Simulation summary

Compound; Symmetry; System; Functional; Remark; Result; experiment
trigonal Pb2HgSeTe2; P-3m1, No. 164; -; PET-OMat-S (machine-learned potential); without LO-TO splitting; highest-frequency Γ mode without LO–TO splitting 121 cm-1; -
rhombohedral In5PAs2Sb2; R3m, No. 160; -; PET-OMat-S (machine-learned potential); -; "C44 19.38 GPa; Poisson's ratio ν_H in the Hill approximation 0.289; empirical-model Hv 3.199 GPa; polycrystalline longitudinal sound velocity 3.692 km s⁻¹; isotropic aggregate V_S 2.012 km s⁻¹; elastic Debye temperature θ_D 211.2 K"; -
monoclinic CdZn3O4; Cm, No. 8; lattice fixed to that of MgZn3O4; PBE; -; calculated minimum direct energy gap 0.414 eV; CdZn3O4 (alloy, P63mc): band gap 2.46 eV (film, near-band-edge luminescence)
monoclinic Ga2In2AsSb3; Pm, No. 6; -1% (100) biaxial strain; LDA; -; "total energy per atom referenced to zero strain 2.089 meV per atom; average in-plane normal stress (+ tensile, − compressive) -1.178 GPa"; -